hcp Cd, +2.25% axial strain in the [112̄0] direction | DFT (PBEsol) | cell parameter along the c axis 5.256 Å | ρ 8.903 g/cm³ | average nearest-neighbor distance ⟨dNN⟩ 3.014 Å | minimum first-shell coordination distance d_min of Cd 3.014 Å | maximum distance from Cd to its first-shell neighbors 3.176 Å | mean lateral strain ε_lat -0.652 % [expt.: unstrained Cd (hcp, P63/mmc): density = 8650 kg/m³ (293 K); unstrained Cd (hexagonal, P63/mmc): a = 2.96, c = 5.63 Å]
Sr₆PbSnO₂ (strontium lead tin oxide) (P4/mmm, no. 123), -2% axial strain in the [100] direction | DFT (LDA) | cell parameter along the c axis 10.13 Å | ρ 5.783 g/cm³ | average nearest-neighbor distance ⟨dNN⟩ 2.709 Å | minimum first-shell coordination distance d_min of O 2.472 Å | maximum distance from O to its first-shell neighbors 2.536 Å | mean lateral strain ε_lat 0.419 %
ordered Ta₀.₂₅Nb₀.₇₅N (P6̄m2, no. 187), +0.8% axial strain in the [112̄0] direction | DFT (PBE) | cell parameter along the c axis 11.15 Å | ρ 9.939 g/cm³ | average nearest-neighbor distance ⟨dNN⟩ 2.209 Å | minimum first-shell coordination distance d_min of Nb 2.208 Å | maximum distance from Nb to its first-shell neighbors 2.228 Å | mean lateral strain ε_lat -0.195 %
intermetallic MnFeCo (I4mm, no. 107), +1% axial strain in the [100] direction | DFT (PBEsol) (remark: doubtful) | cell parameter along the c axis 8.501 Å
intermetallic Fe₂Ni (P3̄m1, no. 164), +1.5% (101̄0) biaxial strain | DFT (PBEsol) | cell parameter along the c axis 2.454 Å | ρ 8.464 g/cm³ | average nearest-neighbor distance ⟨dNN⟩ 2.407 Å | minimum first-shell coordination distance d_min of Ni 2.428 Å | maximum distance from Ni to its first-shell neighbors 2.454 Å | perpendicular strain ε⊥ along the (101̄0) normal -1.255 %
intermetallic TaRu (P4/mmm, no. 123), +3.6% axial strain in the [100] direction | DFT (PBE) | cell parameter along the c axis 3.362 Å | ρ 14.52 g/cm³ | average nearest-neighbor distance ⟨dNN⟩ 2.762 Å | minimum first-shell coordination distance d_min of Ru 2.762 Å | maximum distance from Ru to its first-shell neighbors 3.362 Å | mean lateral strain ε_lat -1.327 % [expt.: unstrained TaRu (L1_0, P4/mmm): density = 14.83 g/cm³; unstrained TaRu (P4/mmm): a = 3.053, c = 3.389 Å (diffraction)]
SnSiGe2 (R3m), -1% biaxial strain in the (10-10) plane | DFT (PBEsol) | cell parameter along the c axis 40.09 Å | ρ 4.963 g/cm³ | average nearest-neighbor distance ⟨dNN⟩ 2.463 Å | minimum first-shell coordination distance d_min of Ge 2.374 Å | maximum distance from Ge to its first-shell neighbors 2.628 Å | perpendicular strain ε⊥ along the (101̄0) normal 0.635 %
Sr₂SnRuO₆ (strontium tin ruthenium oxide) (I4/m, no. 87) | DFT (PBEsol) (remark: doubtful) | cell parameter along the c axis 8.099 Å | average Sn-site bond length (6 nearest neighbors) 2.052 Å